NaEr(SO4)2 (P21/m): calculated and measured properties

Volume. Calculations give 12.49 Å³/atom with r²SCAN and 12.34 Å³/atom with r2SCAN0. In the lab it is 12.70 Å³/atom (diffraction).